Formula, Space group, Case, Theory, Result, lab value
SnTiN2, R-3m, -, DFT (PBEsol), density of states within about 0.2 eV of the Fermi level 0.173 states/eV per atom; mean Fermi velocity 2.925 10⁵ m/s, -
Sn2Si5, R3m, -, DFT (PBEsol), density of states within about 0.4 eV of the Fermi level 0.151 states/eV per atom, -
ZrSnS4, I-4, -, DFT (PBEsol), formation energy -0.74 eV/atom, -
CaTiMoO₆, "P312, No. 149", -, DFT (PBEsol), formation energy -2.73 eV/atom, -
Pb₂BiTaO₆, "Pmm2, No. 25", -, HSE06@PBE, computed smallest direct gap 2.599 eV, -
Ba₃ZrHf₂O₉, "P4/mmm, No. 123", "+1% biaxial strain parallel to (001), zero out-of-plane strain", DFT (PBEsol), static dielectric constant 57.9, -
NbOI2, C2, -1% uniaxial strain along [001], PBE0@PBE, computed band gap 2.26 eV, "NbOI2 (C2): optical gap 1.74 eV (nanostructure, 100 nm, optical absorption)"
Ni3AgIn6, P3m1, -3.6% biaxial strain in the (11-20) plane, LAK, density of states within about 0.2 eV of the Fermi level 0.247 states/eV per atom, -